First-principles data

1. ordered Ni3Ge0.5Si0.5 in P4/mmm, No. 123, +1% [001] uniaxial strain: PET-OMat-S (machine-learned potential) volume 11 Å³ per atom
2. GaSc3O6 in Cm: DFT-PBE volume 12 Å³ per atom
3. Nb3MoCo12 in P4/mmm, No. 123, -1% (001) biaxial strain: SevenNet-0 (machine-learned potential) volume 12 Å³ per atom
4. VAl in P4/mmm, No. 123: DFT (LDA) volume 14 Å³ per atom
5. hafnium(IV) carbide in P63mc, No. 186: DFT-PBEsol volume 14 Å³ per atom
6. L10 CoNi in P4/mmm, No. 123, external pressure of 5 GPa: DFT-r2SCAN volume 10 Å³ per atom
7. ordered In0.75Ga0.25Se in I422, No. 97: DFT-PBEsol volume 25 Å³ per atom
8. WIr3O8 in R-3, No. 148, +2.4% (0001) biaxial strain: DFT-PBEsol volume 10 Å³ per atom
9. cubic cadmium monosulfide in F-43m, No. 216: MACE-MPA-0+D3(BJ) (machine-learned potential) volume 25 Å³ per atom [lab value: volume 24.81 Å³/atom (diffraction)]
10. TiNbAlC in P-3m1, -1.5% biaxial strain in the (0001) plane: DFT-PBE volume 14 Å³ per atom
11. indium monophosphide, -1.5% [110] uniaxial strain: SevenNet-0+D3(BJ) (machine-learned potential) volume 25 Å³ per atom [lab value: unstrained InP (F-43m): volume 25.41 Å³/atom (diffraction)]
12. B2 RuAl in Pm-3m, -2.4% biaxial strain in the (001) plane: DFT-PBEsol volume 13 Å³ per atom [lab value: unstrained RuAl (Pm-3m): volume 13.39 Å³/atom (diffraction)]
13. TiCo6Ge3Si3 in P3m1, No. 156, -1% (0001) biaxial strain: DFT-PBEsol volume 12 Å³ per atom
14. beta-HGaO2, external pressure of 10 GPa: DFT-r2SCAN volume 7 Å³ per atom [lab value: HGaO2 (Pnma) at ambient pressure: volume 8.22 Å³/atom (293 K, diffraction)]
15. Mo3Fe3Sn2 in Amm2, No. 38, +1.2% [001] uniaxial strain: DFT-PBEsol volume 15 Å³ per atom
16. ordered Ga0.625Al0.375As in P3m1, No. 156, P3m1-type order, 25% pairs of dissimilar atoms: PET-MAD-S 1.6 (machine-learned potential) volume 23 Å³ per atom